[r²SCAN] Ta₅Nb₃W₈ [Cmm2], Hf at the Ta position (site 5 of 5), doped with 20% hafnium: electronic density of states near the Fermi level (within about 0.4 eV) = 0.801 states/eV per atom
[BLYP] LaPd₄Al [Cmmm], neutral native La interstitial, supercell of 36 atoms: electronic density of states near the Fermi level (within about 0.4 eV) = 0.452 states/eV per atom
[r2SCAN+rVV10] CdCN2 [R-3m], Ge substituting for N, 1 in 16: calculated largest E_g near the Fermi energy = 1.063 eV, calculated occupied-unoccupied gap = 0.000 eV
[r²SCAN] aluminum tetraoxycarbide [Cmc2₁]: volume = 12.4 Å^3/atom [measured: volume 12.46 Å³/atom (diffraction)]
[rVV10] HfZrS₃Te [P2/m], Nb at the Hf position (4-fold site), 1 of 4 replaced: ΔE_sub = 1.72 eV
[HISS] Na₂SrCoO₄(100) [I4̄], 14.2 Å thick film: calculated E_gap = 3.04 eV
[HSE06] Ga₃Al₂N₂As₃ [Cm], neutral native As interstitial, 40-atom supercell, referenced to the pure elements (remark: doubtful: it includes the strain energy of another functional's geometry): E_form = 2.21 eV
[r²SCAN] Pt₃ZnPbSb [Amm2]: avg. distance from Pb to its 6 NNs = 2.800 angstrom
[HSE06] CaNi4Ga8 [C2/m]: electronic density of states near the Fermi level (within about 0.4 eV) = 0.267 states/eV per atom
[PET-MAD-S 1.6 (machine-learned potential)] RaCd₂Sb₂(101̄1) [P3̄m1], 11.1 Å thick film: E_surf = 0.36 J m⁻²
[HSE06+D3(BJ)] W₄MoS₁₀ [R3m], P at the S position (site 5 of 10), 1 of 30 replaced (remark: doubtful): calculated largest E_g near the Fermi energy = 0.465 eV
[HSE06] V₄AlSe₈(001) [F4̄3m], 10.1 Å thick film: VBM depth below vacuum = 6.29 eV
[WC] SrCu₃Ge₂ [C2/m]: calculated E_gap = 0.00 eV
[HSE06] Mg₂TeS [Cm]: avg. distance from Te to its 4 NNs = 2.748 angstrom, avg. distance from S to its 4 NNs = 2.506 angstrom
[r2SCAN+D3(BJ)] Y₂Ge₃N₄O₃ [P4̄2₁m]: ΔE_f = -1.60 eV/atom
[PBEsol] Hf₅ZrCo₄ [P4/mmm], Mn at the Co position (14-fold site), 1 of 16 replaced: electronic density of states near the Fermi level (within about 0.4 eV) = 0.953 states/eV per atom, spin polarization ratio near the Fermi energy = -0.20 %, maximum local spin moment = 0.678 μ_B